First-principles data

## MgZnSn₂O₆ (Cm)
PBE results
volume: 14.4 Å³ per atom

## Mg₂ScTa (Pmm2), (001) biaxial strain, ε = +1.6%
PET-OMat-S (machine-learned potential) results
energy relative to the unstrained cell: 4.167 meV/atom
mean in-plane stress, positive in tension: 1.963 GPa

## HfReS₂Se₂ (P6̄m2), (0001) biaxial strain, ε = -2.4%
PBE results
density of states within about 0.2 eV of the Fermi level: 0.530 states/eV per atom

## SnCdTe₂ (P4/mmm)
PBEsol results
density of states within about 0.2 eV of the Fermi level: 0.239 states/eV per atom
mean Fermi velocity: 6.558 10⁵ m/s

## Ba₃Al₂SnO₈ (Cm)
SevenNet-0 (machine-learned potential) results
lowest optical phonon at the zone centre (negative if imaginary): 63.41 cm⁻¹

## CrFe₂B₃ (Amm2)
WC results
magnetic moment: 0.62 μB per atom

## P₂O₅ (Fdd2)
MACE-MPA-0 (machine-learned potential) results
volume: 13.8 Å³ per atom
observed: volume 12.45 Å³/atom (diffraction)

## Cu₂Mn₂AsSb (P4mm), uniaxially strained by +2.4% along [001]
PBE results
remark: not the ground state
magnetic moment: 1.15 μB per atom

## InGa2As3 (Imm2), +1% biaxial strain in the (010) plane
r2SCAN results
volume: 24.9 Å³ per atom

## thortveitite-type In2Ge2O7 (C2/m), +3% biaxial strain in the (001) plane
PET-OMat-S (machine-learned potential) results
volume: 13.9 Å³ per atom
observed: unstrained In2Ge2O7 (C2/m): volume 12.73 Å³/atom (300 K, diffraction)

## Cu₂InGaO₄ (P3̄m1), (0001) biaxial strain, ε = -2.4%
PBE results
volume: 12.4 Å³ per atom

## AuSn₈Sb (C222)
PBE results
density of states within about 0.2 eV of the Fermi level: 0.518 states/eV per atom

## ZrTiSi2 (Pmn21)
PBE results
longest distance from Si to its first shell of neighbours: 2.949 Å

## NiAl₂ (Immm)
RPBE results
formation energy: -0.40 eV per atom

## Mg3Cd2O5 (I4/mmm)
PBE results
formation energy: -2.00 eV per atom

## CuCNTe (R3m)
PBEsol+U results
hole mass (harmonic mean over directions): 0.319 m_e

## WMo₃Se₂Te₆ (Pm), (001) biaxial strain, ε = -1%
HSE06@PBE results
calculated band gap: 1.20 eV

## TiWNi₃Al₃ (R3m), shear strain of +3.6% between the [112̄0] and [0001] directions
EAM (force field) results
energy relative to the unstrained cell: 0.497 meV/atom
shear stress: 0.318 GPa

## Ag₂PbGeS₄ (Ama2)
optB88-vdW results
remark: doubtful: it includes the strain energy of another functional's geometry
formation energy: -0.42 eV per atom
observed: Ag2PbGeS4 (phase not stated): formation enthalpy -303.6 kJ/mol (298 K, saturated solid solution based on the compound, extrapolated from 240-290 C, EMF)

## shandite-type Ni₃Pb₂Se₂ (R3̄m), (101̄0) biaxial strain, ε = -1.5%
MACE-MPA-0 (machine-learned potential) results
volume: 19.1 Å³ per atom
observed: unstrained Ni3Pb2Se2 (R-3m): volume 18.59 Å³/atom (diffraction)

## Sc₄InBAs₆ (P3m1)
PBEsol results
electron effective mass: 0.74 electron masses

## D022 TaAl3 (I4/mmm), on the lattice of MoAl3
r2SCAN results
density of states within about 0.2 eV of the Fermi level: 0.124 states/eV per atom

## TiMoCo₆ (P6̄m2), (0001) biaxial strain, ε = +2.4%
r2SCAN results
lattice constant a: 5.156 Å
lattice constant c: 4.001 Å
density: 8.967 g/cm³
mean distance to the nearest neighbour: 2.469 Å
shortest distance from Mo to its first shell of neighbours: 2.525 Å
longest distance from Mo to its first shell of neighbours: 2.579 Å

## Ta₃NbO₁₀ (Pm), (100) biaxial strain, ε = +4.5%
PBEsol results
lattice constant a: 3.725 Å
lattice constant b: 4.035 Å
lattice constant c: 13.60 Å
density: 6.462 g/cm³
mean distance to the nearest neighbour: 1.962 Å
shortest distance from Nb to its first shell of neighbours: 1.915 Å

## Sn₄S₇Se (R3m), (0001) biaxial strain, ε = +2.4%
MACE-MPA-0+D3(BJ) (machine-learned potential) results
volume: 23.9 Å³ per atom

## YTe₂I₂, two-dimensional structure
PBEsol results
electron affinity: 4.53 eV

## SiSe₂ (Ibam)
PBE+D3(BJ) results
formation energy: -0.38 eV per atom
observed: formation enthalpy -180 kJ/mol (298 K, thermochemical tables)

## Na₂Co₅Si₄O₁₄ (P1̄)
PBE+U results
magnetic moment: 0.12 μB per atom

## Ba2PbTiO6 (P4/mmm)
PBEsol results
formation energy: -2.55 eV per atom

## HfWO4 (P4/mmm)
PBE results
remark: doubtful: it includes the strain energy of another functional's geometry
formation energy: -2.39 eV per atom

## Al3B5As8 (P3m1)
r²SCAN+D3(BJ) results
density of states within about 0.4 eV of the Fermi level: 0.310 states/eV per atom

## ZnSiN₂ (P3m1)
PET-MAD-S 1.6 (machine-learned potential) results
formation energy: -0.68 eV per atom